Formula	Symmetry	experimental value	Method	Average volume per atom [A^3/atom]
GaN3Zr4	P63/mmc, no. 194	-	r2SCAN	14.1
NaZn4As3	R-3m	volume 20.61 Å³/atom (200 K, diffraction)	r2SCAN+rVV10	19.9
Rb2Mg5Ga3	I4/mmm	-	r2SCAN	27.5
InMg2N	P63/mmc, no. 194	-	r2SCAN	17.0
Co5Mn	P-3m1, no. 164	-	r2SCAN	11.3
scheelite-type GeO4Th	-	GeO4Th (I41/amd): volume 14.24 Å³/atom (diffraction)	r2SCAN	12.8
Mg2N3Sb	C2/m, no. 12	-	r2SCAN	10.7
alpha-GaO4P	P3121, no. 152	volume 12.60 Å³/atom (173 K, diffraction)	r2SCAN	12.8
I2La2Sb	P-3m1, no. 164	-	rev-vdW-DF2	38.9
La2O4Sr	Pnma, no. 62	-	HSE06	16.8
CaGe2Pt2U	Pmn21, no. 31	-	r2SCAN	19.7
GeMgO6Pr2	R-3, no. 148	-	HSE06	11.5